First-principles data

crystal, symmetry, case, experiment, functional, remark, result
cubic LaAg5, "F-43m, no. 216", "neutral N_i, 24-atom simulation cell", -, LDA, -, D(E) averaged from about 0.4 eV below to about 0.4 eV above EF 0.455 states/eV per atom
epsilon-InSe, "P-6m2, no. 187", "Fe_Se (site 1 of 2), Fe doping level: 25%", -, optPBE-vdW, "doubtful: the moment doesn't fit the electron count, so bands are partly filled on this k-mesh", net μ_spin per cell 1.776 μB; maximum spin magnetic moment on a single atom 2.048 μB
tetragonal ScGeTaO6, "P4_2nm, no. 102", "Ca_Sc, on 1 of 4 sublattice sites", -, HSE06, -, calculated maximum gap around the Fermi energy 3.949 eV; calculated HOMO-LUMO energy gap ΔEHL 0.000 eV
hexagonal SrIn2N2(11-20), "P6_3/mmc, no. 194", thickness t = 3.5 Å, -, r2SCAN, -, average nearest-neighbour interatomic distance 2.146 angstrom; film thickness t from the outermost nuclear positions 2.124 angstrom; shortest nearest-neighbor distance 2.061 angstrom
Ag2Ga2SSe3, C2, "(100) surface, 5.4 Å film", -, HSE06, -, average nearest-neighbour interatomic distance 2.332 angstrom; film thickness t from the outermost nuclear positions 6.040 angstrom; shortest nearest-neighbor distance 2.255 angstrom
orthorhombic Cu4ScInAl2Se8, "Amm2, no. 38", -, -, HSE06, doubtful: it includes the strain energy of another functional's geometry, Cu2ScAlSe4–Cu2InAlSe4 mixing energy (I-42m endmembers as reference) 0.397 meV atom⁻¹
tetragonal Zr2Si, "I4/mcm, no. 140", "Ni_Si, on 1 of 8 sublattice sites", -, TM, doubtful: it includes the strain energy of another functional's geometry, substitution energy 2.27 eV
Ag2AlGaSe4, Pc, -, -, LDA, -, mh* (harmonic average over directions) 0.271 m0
monoclinic MgZn3SeTe3(010), "Cm, no. 8", thickness t = 6.4 Å, -, PBEsol, -, E_vac − E_CBM 3.44 eV
rhombohedral ZrSe2, "R-3m, no. 166", "2D slab, 2 layers thick", "ZrSe2 (P-3m1): electron affinity = 5.02 eV ((001) face, photoemission threshold minus known band gap)", r2SCAN+D3(BJ)-ATM, -, E_vac − E_CBM 5.23 eV
TiRhP, F-43m, -, -, PBEsol, -, Hill shear modulus 64.74 GPa; polycrystalline Young's modulus (Hill) 174.3 GPa; elastic stiffness c11 244.2 GPa; elastic stiffness c12 161.2 GPa; elastic stiffness c44 87.27 GPa; Poisson's ratio (Voigt–Reuss–Hill average) 0.346
tetragonal CuAl2AsSe2, "I-4m2, no. 119", -, -, r2SCAN, -, electron effective mass m* 0.21 m0